monoclinic Zn6TeS4Se in Cm / GLLB-SC / calculated band gap 2.94 eV
monoclinic Zr2NbCN in C2 / DFT (PBEsol) / volume 13.8 Å³ per atom
orthorhombic ThTeF2 in Pmmn / Hartree-Fock / volume 20.6 Å³ per atom
KS in Immm / DFT-LDA / calculated smallest direct gap 1.624 eV
orthorhombic Be2Cd3STe4 in Imm2 / HSE06 hybrid DFT / energy of formation -0.58 eV per atom
HYSe2 in R3m / PET-OMat-S (machine-learned potential) / energy of formation -0.79 eV per atom
MnIr2Ga in Fm-3m / rev-vdW-DF2 / energy of formation -0.30 eV per atom
rhombohedral Sr2PtCu3 in R-3m / MACE-MPA-0 (machine-learned potential) / shear modulus (Hill average) 24.39 GPa / Young's modulus (Hill average) 64.93 GPa / elastic constant C11 92.55 GPa / elastic constant C12 46.06 GPa / elastic constant C13 48.08 GPa / elastic constant C33 108.9 GPa
rhombohedral ScYO2 in R-3m / HSE06 hybrid DFT / calculated band gap 0.00 eV
cubic CaCd2La in Fm-3m / r2SCAN meta-GGA / elastic constant C44 32.46 GPa / Poisson's ratio (Hill average) 0.267 / longitudinal speed of sound in a polycrystal 3.611 km/s / transverse speed of sound in a polycrystal 2.038 km/s / elastic Debye temperature 219.4 K
cubic Cu6BSn2 in Fm-3m / DFT-LDA (remark: doubtful) / density of states within about 0.2 eV of the Fermi level 0.342 states/eV per atom
MgV2O6 in C2/m / PBEsol+U / calculated smallest direct gap 2.971 eV
trigonal Mg2Al2Te4Se in P-3m1, +0.5% uniaxial strain along [1-100] / ωB97X / calculated band gap 5.75 eV
monoclinic Cs2RbKF4 in P2/m / PBEsol+D3(BJ) / calculated smallest direct gap 5.732 eV
HfPbGe2O8 in P2/m / r2SCAN meta-GGA / density 8.097 g/cm³ / mean distance to the nearest neighbour 1.935 Å / lattice constant a 4.675 Å / lattice constant b 3.084 Å / lattice constant c 9.375 Å / β of the conventional cell 91.19 °
cubic Na3AgCl3Br in Pm-3m / r2SCAN meta-GGA / static permittivity 8.0
TiAu5 in P-62m / PET-OMat-S (machine-learned potential) (remark: without LO-TO splitting) / top optical phonon 175 cm⁻¹
monoclinic LuFCl2 in C2/c, at 12 GPa / PET-OMat-S (machine-learned potential) / volume 17.0 Å³ per atom
half-Heusler lithium zinc phosphide, at 3 GPa / PBEsol on HSE06 bands+SOC / electron mobility at 300 K (mean over directions) 272.8 cm²/(V s) / hole mobility at 300 K (mean over directions) 164.6 cm²/(V s) [measured: LiZnP (F-43m): electron mobility 25 cm²/(V s) (1e+16 carriers per cm³, 295 K, Hall mobility, Hall effect); LiZnP (F-43m) at ambient pressure: hole mobility 25 cm²/(V s) (295 K, Hall mobility, van der Pauw Hall effect)]
Zr3N4 in C2/m / HSE06 hybrid DFT / calculated band gap 1.71 eV [measured: Zr3N4 (cubic Th3P4 type, I-43d): band gap 1.6 eV (direct; spectroscopy combined with theory, soft X-ray spectroscopy)]
trigonal SnGe in P-3m1, at 2 GPa / optB88-vdW / lowest optical phonon at the zone centre (negative if imaginary) 31.98 cm⁻¹
cubic aluminum niobate in F-43m, on the lattice of AlVO4 / LDA+U / calculated smallest direct gap 5.048 eV
Ag3NbSe4 in P-43m / DFT (PBEsol) / static permittivity 6.4
trigonal GdSc3In2N6 in P3m1 / PET-OMat-S (machine-learned potential) / shear modulus (Hill average) 108.0 GPa / Young's modulus (Hill average) 267.8 GPa / elastic constant C11 333.3 GPa / elastic constant C12 102.2 GPa / elastic constant C13 85.13 GPa / elastic constant C33 337.3 GPa
orthorhombic MgGe2O5 in Cmcm / DSH / calculated band gap 5.95 eV
orthorhombic Co2MnNiB2 in Fmm2 / DFT (PBEsol) (remark: without LO-TO splitting) / top optical phonon 562 cm⁻¹
rhombohedral Mn4SSeTe2 in R3m / DFT (PBEsol) / volume 26.0 Å³ per atom
Ti2NiPdGa2 in P-6m2, at 12 GPa / DFT (PBEsol) / lattice constant a 4.219 Å / lattice constant c 5.115 Å / density 8.432 g/cm³ / mean distance to the nearest neighbour 2.456 Å / mean distance from the Ni site to its 11 nearest neighbours 2.622 Å
rhombohedral RbTlSn2Cl6 in R3 / DFT-LDA (remark: doubtful: it relaxed to a cell whose proportions differ from the given one's by over 8%) / calculated smallest direct gap 2.946 eV
tetragonal Au2PtIn in I4/mmm / PET-MAD-S 1.6 (machine-learned potential) / lowest optical phonon at the zone centre (negative if imaginary) 50.61 cm⁻¹
SrLaAg2P2 in P-3m1 / DFT (PBEsol) (remark: without LO-TO splitting) / top optical phonon 277 cm⁻¹
monoclinic Mg2ZnCdTe4 in Pm, +2.4% biaxial strain in the (001) plane / B1WC / calculated band gap 2.11 eV